{"compound": "Cu2ZnTiS4", "space_group": "I-42m", "method": "AM05", "lowest zone-center optical phonon frequency (negative if imaginary) [cm⁻¹]": 66.38}
{"compound": "Ag2Al2STe2Se", "space_group": "C2", "method": "HSE06", "mean bond length at the Te site for 4-fold coordination [Å]": 2.691, "mean bond length at the Se site for 4-fold coordination [Å]": 2.594}
{"compound": "HfMoCN", "space_group": "P31m", "method": "PET-OMAD-S (machine-learned potential)", "shear modulus (VRH average) [GPa]": 123.2, "modulus of elasticity (Hill average) [GPa]": 319.5, "C11 [GPa]": 381.6, "C12 [GPa]": 222.2, "C13 [GPa]": 147.4, "C33 [GPa]": 571.5}
{"compound": "In4SbP3", "space_group": "Cm", "method": "HSE06", "calculated band gap [eV]": 0.49}
{"compound": "CaZnGe", "space_group": "P6_3/mmc", "method": "HSE06", "V/N [A^3/atom]": 22.0}
{"compound": "Sc2SeTe2", "space_group": "R-3m", "method": "HSE03", "calculated band gap [eV]": 0.71}
{"compound": "GaS", "space_group": "Pnnm", "method": "PBEsol+D3(BJ)", "remark": "doubtful: it includes the strain energy of another functional's geometry", "heat of formation [eV/atom]": -0.71, "experiment": "GaS (P63/mmc): formation enthalpy -210 kJ/mol (298 K)"}
{"compound": "Cs2PuCl6", "space_group": "P-3m1", "system": "+2.4% biaxial strain in the (11-20) plane, other dimensions held", "method": "HSE06", "magnetization M [μB/atom]": 0.44}